According to HSE, ZnBe3Po4 (R3m) has a computed least direct gap of 1.64 eV.

According to r2SCAN+rVV10, MgRb2Cl4 (I4/mmm) (remark: without LO-TO splitting) has a top optical phonon of 299 cm-1.

According to rev-vdW-DF2, barium hydride iodide (P4/nmm) has a volume of 28.2 Å³/atom. Experimentally, it has a volume of 30.56 Å³/atom (diffraction).

At the HSE level, PtBa4S3 (Pm-3m) shows a computed band gap of 2.39 eV.

At the HSE level, NbO2I (Pnma) shows a computed least direct gap of 1.90 eV.

At the HSE level, K2HgO2 (I4/mmm) shows a computed band gap of 3.42 eV.

At the r²SCAN level, NiGeS (P21/c) shows a density of 5.96 g/cm³, a cohesive energy of 4.24 eV/atom and a states at Fermi level of 0.073 per eV per atom.

According to r²SCAN, Pb(SCN)2 (C2/c) has a static permittivity of 25.1.

At the r²SCAN level, CuCsS2 (Cmcm) shows a density of 3.28 g/cm³ and a cohesive energy of 3.32 eV/atom.

At the r2SCAN+rVV10 level, SnCa2PBr5 (P3m1) shows an energy of formation of -1.61 eV/atom.

According to r2SCAN+rVV10, KPt2Se3 (R-3m) has a net moment of 0.00 μB/atom.

At the HSE level, LaGaWO6 (P312) shows a computed band gap of 4.23 eV.

According to r²SCAN, SrIn2O4 (Fd-3m) has a bulk modulus of 129 GPa.

At the r2SCANh level, CdHgK2Sb2 (P-4m2) shows an energy of formation of -0.47 eV/atom.

According to RPBE, PbLi6Si (P4/mmm) (compare: mixture) has a volume in RPBE of 17.26 Å³ per atom and a formation energy in RPBE of -0.245 eV per atom.

At the GW (G₀W₀@r2SCAN) level, cadmium telluride (start: r²SCAN) shows a computed band gap of 1.74 eV. In the lab, CdTe (F-43m) shows a band gap of 1.45 eV (cubic).

At the r²SCAN level, Be7B (Fm-3m) shows a volume of 7.7 Å³/atom.

According to GGA-PBEsol, Cd2Mg2KAs3 (P-4m2) has a net moment of 0.00 μB/atom.

At the a learned potential, Reuss's bound at 300 K, on a structure that the potential relaxed and DFT didn't level, Ca3NaN (P63/mmc) shows a Reuss bulk modulus at 300 K by a learned potential of 19.4 GPa.

At the r2SCAN+rVV10 level, BiOAt (P4/nmm) shows a volume of 25.7 Å³/atom.

According to r²SCAN, PdIrLu2 (I4/mmm) has a volume of 19.1 Å³/atom.

According to HSE, Tl3InCl4 (Pmm2) has a computed band gap of 2.31 eV.

At the r2SCAN+D4 level, ZrSeS (P3m1) shows a density-of-states mass of the electrons of 2.12 mₑ, an electrons' least distance to the next band, among the states near their edge of 2.02 eV, an electron mass in the lightest direction of 0.52 mₑ, an electron mass in the heaviest direction of 2.03 mₑ, an electrons' distance to the next band at their edge of 2.22 eV and a density-of-states mass of the holes of 1.21 mₑ.

According to r2SCAN+rVV10, PdY2Te2 (P-3m1) has a volume of 31.9 Å³/atom.

At the r2SCAN+rVV10 level, sodium hydrogen difluoride (R-3m) shows a volume of 11.4 Å³/atom. Experiment gives it a volume of 11.98 Å³/atom (diffraction).

According to r²SCAN, CrCdS2 (I212121) has a net moment of 1.00 μB/atom.

At the HSE06+D3 level, GaHg2AgTe4 (Pmn21) shows an energy of formation of -0.25 eV/atom.

At the r²SCAN level, ZnPt2Sc (Fm-3m) shows an energy of formation of -0.99 eV/atom.

At the PBEsol, from the optical spectrum level, C49 zirconium disilicide (wavelength: 633, thickness: 10) shows a plasma energy of the free electrons of 3.59 eV.

According to GGA-PBEsol, tetragonal lithium metaborate (window: 770 1250) has a strongest infrared line between 770 and 1250 cm⁻¹ of 863 cm⁻¹, a strength of the strongest infrared line between 770 and 1250 cm⁻¹ of 983 km/mol per formula unit, a strength per volume of all the infrared lines between 770 and 1250 cm⁻¹ of 83.08 km/mol per Å³, a share of the strongest infrared line between 770 and 1250 cm⁻¹ in the strength of all of 30 % and a highest vibration at Γ, without the longitudinal shift of 958 cm⁻¹.

At the HSE level, sodium tetrathiovanadate (P-421c) shows a computed band gap of 1.99 eV.

At the vdW-DF3-opt2 level, Li3H2 (R-3m) shows a density of 0.76 g/cm³, an energy above competing phases of 34 meV/atom and a states at Fermi level of 0.12 per eV per atom.